DFT results

- ordered InP0.5As0.5 in Cm: GGA-PBEsol (remark: doubtful: the gap is so narrow that the bands may be crossed or inverted) computed min. direct gap 0.044 eV
- GeSe, sheet, -1% uniaxial strain in its plane, at right angles to a shortest lattice vector: DFT-LDA computed min. direct gap 0.832 eV
- WN2 (tungsten dinitride) in Fd-3m, +3% axial strain in the [001] direction: GW (G₀W₀@PBE) computed min. direct gap 0.776 eV
- Li4Cl3Br in Cmmm, -3% uniaxial strain along [100], other dimensions held: HSE06@PBE computed min. direct gap 6.803 eV
- Nb2O5 in I4/mmm: HSE06@PBE computed min. direct gap 2.908 eV; vs measured: Nb2O5 (orthorhombic, Pbam): band gap 3.5 eV
- ZrCl4 (zirconium(IV) chloride) in P2/c: vdW-DF-cx computed min. direct gap 3.473 eV
- γ-tellurium(IV) oxide in P212121, biaxially strained by +2% in the (100) plane: PBE0@PBE computed min. direct gap 5.082 eV; vs measured: unstrained TeO2 (alpha-TeO2 (paratellurite), P41212): smallest direct gap 3.79 eV (powder, diffuse reflectance spectroscopy)
- B1 C2 N1 in Pmm2, +4.5% axial strain in the [010] direction: DFT-LDA computed min. direct gap 1.343 eV